DFT results

At the LDA level, BaRuO<sub>3</sub> (Imma, #74) (lattice parameters set to SrRuO<sub>3</sub> values) shows a theoretical band gap of 0.00 eV. According to GGA-PBEsol, In<sub>3</sub>GaAs<sub>3</sub>Bi (Amm2, #38) has a lowest optical phonon at the zone centre (negative if imaginary) of 19.13 cm⁻¹. According to SCAN, V13Ni3 (P4/mmm) (remark: doubtful: it includes the strain energy of another functional's geometry) has an energy of formation of -0.08 eV per atom. According to GGA-PBE, Ca<sub>2</sub>TiTeO<sub>6</sub> (C2/m, #12) has a lattice constant a of 9.706 Å, a lattice constant b of 5.693 Å, a lattice constant c of 5.661 Å, a density of 4.522 g/cm³, a mean distance to the nearest neighbour of 2.076 Å and a β of the conventional cell of 124.4 °. According to SevenNet-0 (machine-learned potential), Nb<sub>4</sub>C<sub>3</sub>Si MAX phase (uniaxially strained by -1% along [0001]) has a volume of 12.8 Å³ per atom. In experiments on Bi8Te9 (R-3m), the volume is 34.02 Å³/atom (diffraction). At the LDA level, Bi<sub>8</sub>Te<sub>9</sub> (R-3m, #166) shows a volume of 33.2 Å³ per atom. At the WC level, VTi<sub>2</sub>ZrN<sub>4</sub> (P2/m, #10) (+2% (010) biaxial strain) shows a density of states within about 0.2 eV of the Fermi level of 0.439 states/eV per atom, a spin polarisation near the Fermi level of -2.35 % and a largest spin moment on one atom of 0.860 μB. At the PET-OMAD-S (machine-learned potential) level, Rb<sub>2</sub>Sn<sub>2</sub>H<sub>5</sub>Br (P4/mmm, #123) (at 2 gigapascals) shows a volume of 19.2 Å³ per atom.